First-principles data

According to r2SCAN+rVV10, tetragonal TiSiS<sub>4</sub> in P-4m2, tetragonal has a B<sub>0</sub> of 31 GPa.
At the EAM (force field) level, L12 AuPd<sub>3</sub> shows a B<sub>0</sub> of 182 GPa.
As measured, InP (zincblende, F-43m) has a bulk modulus of 71.1 GPa (300 K, derived from measured elastic constants, ultrasonic wave velocity). At the GFN1-xTB (tight binding) level, wurtzite InP in P63mc shows a B<sub>0</sub> of 68 GPa.
At the PBE level, Cd4SSeTe2 in P3m1 shows a B<sub>0</sub> of 41 GPa.
In experiments on LaN (Fm-3m), the bulk modulus is 135.5 GPa (powder, high-pressure XRD). According to PW91, cubic LaN in Fm-3m, cubic (in the unit cell of LaO) has a B<sub>0</sub> of 163 GPa.
At the PET-OMat-S (machine-learned potential) level, tetragonal LiAlSn<sub>2</sub>P<sub>4</sub> in I-4, tetragonal shows a B<sub>0</sub> of 53 GPa.
According to AM05, tetragonal CdGa<sub>2</sub>O<sub>4</sub> in I-4, tetragonal has a B<sub>0</sub> of 69 GPa.
In the lab, YAlO3 (Pnma) shows a bulk modulus of 192 GPa (isothermal equation of state from diffraction to 8.8 GPa). According to SevenNet-0+D3(BJ) (machine-learned potential), cubic perovskite YAlO3 in Pm-3m has a B<sub>0</sub> of 204 GPa.
At the PBE level, tetragonal Be<sub>3</sub>CdO<sub>4</sub> in I-42m, tetragonal shows a B<sub>0</sub> of 167 GPa.
Experiment gives Ru (hcp, P63/mmc) a bulk modulus of 327 GPa. At the PBEsol level, Ru in Fm-3m shows a B<sub>0</sub> of 343 GPa.
According to MACE-MPA-0 (machine-learned potential), monoclinic InAl<sub>3</sub>O<sub>6</sub> in Pm, monoclinic has a B<sub>0</sub> of 136 GPa.
According to PET-OMAD-S (machine-learned potential), cubic K<sub>3</sub>Sb has a B<sub>0</sub> of 13 GPa.
Measurements on CdO (Fm-3m) find a bulk modulus of 150 GPa (powder, high-pressure X-ray diffraction). At the LDA level, CdO in F-43m shows a B<sub>0</sub> of 114 GPa.
According to EAM (force field), tetragonal TiTaMo<sub>6</sub> in P4/mmm, tetragonal has a B<sub>0</sub> of 233 GPa.
At the PBE level, orthorhombic CdHgS<sub>2</sub> in Pmn2<sub>1</sub>, orthorhombic (in the unit cell of CdHgSe<sub>2</sub>) shows a B<sub>0</sub> of 25 GPa.
Experimentally, Zr (P63/mmc) has a bulk modulus of 89 GPa. According to MEAM (force field), α-Zr has a B<sub>0</sub> of 97 GPa.
Experiment gives InN (Fm-3m) a bulk modulus of 170 GPa. At the MACE-MPA-0 (machine-learned potential) level, rock salt InN shows a B<sub>0</sub> of 171 GPa.
At the PBEsol level, trigonal Zn<sub>4</sub>SeTe<sub>3</sub> in P3m1, trigonal shows a B<sub>0</sub> of 53 GPa.
According to PET-OMat-S (machine-learned potential), rhombohedral SnSi<sub>4</sub>CGe<sub>4</sub> in R3m, rhombohedral has a B<sub>0</sub> of 71 GPa.
In experiments on TiNbAlC (alloy, P63/mmc), the bulk modulus is 183 GPa (synchrotron XRD in diamond anvil cell). According to PBEsol, hexagonal TiNbAlC in P-6m2, hexagonal has a B<sub>0</sub> of 168 GPa.
According to SevenNet-l3i5 (machine-learned potential), monoclinic Zr<sub>4</sub>CoPt<sub>3</sub>Si<sub>4</sub> in Pm, monoclinic has a B<sub>0</sub> of 178 GPa.
At the MACE-MPA-0 (machine-learned potential) level, 3R-AgInO<sub>2</sub> shows a B<sub>0</sub> of 96 GPa.
According to SevenNet-0 (machine-learned potential), SrCaPt3O8 in R3m has a B<sub>0</sub> of 123 GPa.
According to PET-OMat-S (machine-learned potential), FeIr3Ni2 in P3m1 has a B<sub>0</sub> of 270 GPa.
According to rigid-ion Morse (force field), tetragonal Ca<sub>2</sub>ZrTiO<sub>6</sub> in P4mm, tetragonal (remark: doubtful: it relaxed to a cell whose proportions differ from the given one's by over 8%) has a B<sub>0</sub> of 181 GPa.
According to PBE, tetragonal Pb<sub>2</sub>CGe in P-4m2, tetragonal has a B<sub>0</sub> of 49 GPa.
At the MACE-MPA-0 (machine-learned potential) level, Ti2Sn3O10 in Cmmm shows a B<sub>0</sub> of 179 GPa.
At the GFN1-xTB (tight binding) level, monoclinic Al<sub>2</sub>PAs in Cm, monoclinic shows a B<sub>0</sub> of 69 GPa.
At the PET-OMAD-S (machine-learned potential) level, monoclinic Ca<sub>6</sub>AuIn in C2/m, monoclinic shows a B<sub>0</sub> of 24 GPa.
At the MACE-MPA-0 (machine-learned potential) level, trigonal Hg<sub>3</sub>Zn<sub>5</sub>S<sub>8</sub> in P3m1, trigonal shows a B<sub>0</sub> of 60 GPa.
At the PET-MAD-S 1.6 (machine-learned potential) level, hexagonal TaSiC<sub>2</sub> in P6<sub>3</sub>mc, hexagonal shows a B<sub>0</sub> of 206 GPa.
According to PBEsol, monoclinic AlGaP<sub>2</sub>Se<sub>8</sub> in C2, monoclinic has a B<sub>0</sub> of 22 GPa.